We ran BLYP on K3InCl6 in R-3 and found that its single-crystal elastic constant C44 is 6.24 GPa, its ν (Hill average) is 0.298, its speed of sound (longitudinal, polycrystalline) is 3.180 km/s, its transverse wave speed cT in a polycrystalline solid is 1.707 km/s and its θD^el is 175.0 K.
We ran DFT (LDA) on CaSn2S3 in P-3m1 (remark: doubtful: the gap is so narrow that the bands may be inverted) and found that its directionally averaged hole effective mass (harmonic mean) is 0.154 mₑ.
We ran BEEF-vdW on Ti3SSe3Te2 in P3m1 and found that its DOS near EF (about ±0.2 eV) is 0.422 states/eV per atom.
When BaY3Pd in Pm-3m is calculated with AM05 (remark: doubtful), the DOS near EF (about ±0.2 eV) is 1.436 states/eV per atom.
When Sc3Pd2Zn3 in P-62m is calculated with r2SCAN+SOC, the volume is 18.0 Å^3/atom.
We ran PET-OMat-S (machine-learned potential) on BaSr2O3 in P-3m1 and found that its shear modulus (VRH average) is 47.05 GPa, its Young's modulus (Voigt–Reuss–Hill average) is 117.0 GPa, its single-crystal elastic constant C11 is 135.1 GPa, its single-crystal elastic constant C12 is 44.70 GPa, its single-crystal elastic constant C13 is 45.27 GPa and its single-crystal elastic constant C33 is 144.4 GPa.
We ran r2SCAN+rVV10 on ordered Zr0.5Ti0.5SeTe in P3m1 and found that its calculated electronic band gap is 0.00 eV.
When MgSc2SiO6 in I4/m is calculated with DFT (r2SCAN), the formation energy is -3.23 eV atom⁻¹.
We ran r2SCAN+rVV10 on ordered KLiTe0.5Se0.5 in Pmc21 and found that its calculated electronic band gap is 3.23 eV.
When CsRbLiRhBr6 in P3m1 (biaxially strained by +1.5% in the (11-20) plane) is calculated with DFT (r2SCAN) (remark: without LO-TO splitting), the highest optical phonon frequency at Γ is 276 cm-1.
We ran PET-OMat-S (machine-learned potential) on ZrNi2Cd3 in P6/mmm and found that its bulk modulus B is 106 GPa.
We ran MACE-MPA-0+D3(BJ) (machine-learned potential) on LiNbOsSn in F-43m (remark: without LO-TO splitting) and found that its highest optical phonon frequency at Γ is 408 cm-1.
We ran DFT (r2SCAN) on Y2N in R-3m and found that its DOS near EF (about ±0.2 eV) is 0.894 states/eV per atom.
When AgSi in Immm is calculated with HSEsol, the DOS near EF (about ±0.2 eV) is 0.235 states/eV per atom and the Fermi-surface average of vF is 7.883 10⁵ m/s.
We ran TPSS on Au4SnSb in P4mm and found that its DOS near EF (about ±0.4 eV) is 0.327 states/eV per atom.
When La2AgAu in Amm2 is calculated with PET-MAD-S 1.6 (machine-learned potential), the formation energy is -0.58 eV atom⁻¹.
We ran hybrid DFT (HSE06) on Na3IF2 in P-3m1 and found that its calculated smallest direct gap is 2.178 eV and its directionally averaged hole effective mass (harmonic mean) is 0.518 mₑ.
We ran SCAN+rVV10 on YFe2Ga2C in P4/mmm (remark: doubtful: it includes the strain energy of another functional's geometry) and found that its formation energy is -0.33 eV atom⁻¹.
When Zn2InNO2 in Cmc21 is calculated with hybrid DFT (HSE06), the mass density is 6.151 g/cm3, the avg. NN distance rNN is 2.006 angstrom, the a-axis length is 10.11 angstrom, the unit-cell parameter b is 5.786 angstrom, the lattice constant c is 5.381 angstrom and the mean distance d_avg of the 4 nearest atoms from the In site is 2.113 angstrom.
We ran DFT-PBEsol on ScNiAl in P-62m and found that its lowest optical phonon frequency at Γ (imaginary shown as negative) is 143.7 cm-1, its ab-plane electron-phonon resistivity at 300 K is 49.80 μΩ-cm, its phonon-limited resistivity along the c axis at 300 K is 21.59 μΩ-cm, its electron-phonon coupling constant λ is 0.515 and its electron mean free path at 300 K is 3.482 nm.
When RbNa2TaSe4 in I-42m is calculated with PET-OMat-S (machine-learned potential), the shear modulus (VRH average) is 6.08 GPa, the Young's modulus (Voigt–Reuss–Hill average) is 16.25 GPa, the single-crystal elastic constant C11 is 34.93 GPa, the single-crystal elastic constant C12 is 13.42 GPa, the single-crystal elastic constant C13 is 10.52 GPa and the single-crystal elastic constant C33 is 18.53 GPa.
When HfMoS3Te in P3m1 is calculated with rVV10, the formation energy is -0.88 eV atom⁻¹.
When beta-boron trioxide in Cmc21 is calculated with DFT-PBEsol, the volume is 7.5 Å^3/atom. Experiment gives B2O3 (P3121) a volume of 9.05 Å³/atom (diffraction).
When NaSrAs in F-43m is calculated with TM, the formation energy is -0.85 eV atom⁻¹.